Calculations on VMo5Sn2 (space group P-4m2) with DFT-r2SCAN yield an average volume per atom of 16.3 Å3/atom.

Calculations on CuGe2LuNi (space group I-4m2, #119) with WC yield an electronic density of states near the Fermi level (within about 0.2 eV) of 0.373 states/eV per atom.

With SevenNet-0 (machine-learned potential), we obtain for MnPt6Zn (space group P4/mmm, #123) a Voigt–Reuss–Hill shear modulus of 41.53 GPa, a Young's modulus E in the Hill approximation of 117.0 GPa, an elastic stiffness c11 of 250.0 GPa, an elastic stiffness c12 of 199.2 GPa, an elastic stiffness c13 of 194.1 GPa and an elastic stiffness c33 of 246.0 GPa.

Calculations on As4Ba3Cu2Mg2 (space group P-3m1, #164) with DFT-HSE06 yield a ΔEf of -1.01 eV atom⁻¹.

With rev-vdW-DF2, we obtain for Hf2S6V (space group R-3, #148) (+3% biaxial strain parallel to (0001), zero out-of-plane strain) an electronic density of states near the Fermi level (within about 0.2 eV) of 0.557 states/eV per atom, a spin polarisation near the Fermi level of 95.81 %, a largest on-site spin moment of 1.105 μB, an E_strain of 16.69 meV per atom and an average in-plane normal stress (+ tensile, − compressive) of 4.301 GPa.

With DFT-r2SCAN, we obtain for Pt3Ta (space group I4/mmm, #139) an average volume per atom of 15.6 Å3/atom. Experiment gives Pt3Ta (Pmmn) a volume of 15.39 Å³/atom (diffraction).

Calculations on Nb2AgO6 (space group P-1) with PET-OMat-S (machine-learned potential) yield an average volume per atom of 14.0 Å3/atom.

With DFT-HSE06, we obtain for Lu2O2Sc (space group I4/mmm, #139) (in the Lu2BiO2 lattice) an electronic density of states near the Fermi level (within about 0.2 eV) of 0.816 states/eV per atom.

Calculations on N6Zn (space group C2, #5) (+2.4% biaxial strain parallel to (010)) with DFT-PBEsol (remark: doubtful) yield an effective mass of electrons of 1.23 m₀.

Calculations on Ca2GdIr2Ga7 (space group R-3m) with PBE+U yield an average volume per atom of 19.4 Å3/atom.

Calculations on MnPd3Zn4 (space group P4/mmm) (-2% biaxial strain in the (001) plane) with PBEsol+DMFT yield a largest persistent d-electron local moment in the paramagnet of 2.850 μB and a max. d-shell μ_inst of 3.117 μB.

Calculations on CaLaGaSi (space group Amm2) with DFT-HSE06 yield a polycrystalline transverse sound velocity of 2.973 km/s and a Debye temperature from elastic constants of 330.1 K.

With MACE-MPA-0 (machine-learned potential), we obtain for IrMnSnTi (space group F-43m, #216) (remark: without LO-TO splitting) a highest optical phonon frequency at Γ of 213 1/cm.

Calculations on CrHf2N4Ti (space group Imma, #74) (Imma ordered phase, 62% dissimilar pairs) with DFT-HSE06 yield a calculated E_gap of 0.00 eV.

With DD-PBE0, we obtain for CTl4Cl6O (space group R3m) a calculated E_gap of 2.07 eV.

With EAM (force field), we obtain for Co4Fe3Ni5 (space group P4/mmm, #123) (remark: without LO-TO splitting) a highest optical phonon frequency at Γ of 311 1/cm.

With PET-OMat-S (machine-learned potential), we obtain for Au2CeSi2 (space group I4/mmm, #139) a ΔEf of -0.60 eV atom⁻¹.

With PET-OMat-S (machine-learned potential), we obtain for Nb7W (space group I4/mmm, #139) a bulk modulus B0 of 183 GPa.

With revPBE0, we obtain for C2N4O4Se3 (space group C2/c, #15) a calculated direct gap Eg,dir of 2.590 eV.

Calculations on Ag3Co2Cu3 (space group Amm2, #38) with DFT-r2SCAN yield an electronic density of states near the Fermi level (within about 0.2 eV) of 0.439 states/eV per atom, a spin polarisation near the Fermi level of -36.72 % and a largest on-site spin moment of 1.787 μB.

With HSE06+D3(BJ), we obtain for As2C2F12N2Te4 (space group P2_1/c, #14) (at a pressure of 2 GPa) a calculated E_gap of 2.01 eV.

With PET-MAD-S 1.6 (machine-learned potential), we obtain for Cd4S5Zn (space group R3m, #160) (remark: without LO-TO splitting) a highest optical phonon frequency at Γ of 328 1/cm.

Calculations on Cd2CuSe4Sn (space group Imm2, #44) with DFT (LDA) yield an electronic density of states near the Fermi level (within about 0.2 eV) of 0.321 states/eV per atom.

With PET-MAD-S 1.6 (machine-learned potential), we obtain for SSe4TeZn6 (space group C2/m, #12) a bulk modulus B0 of 69 GPa.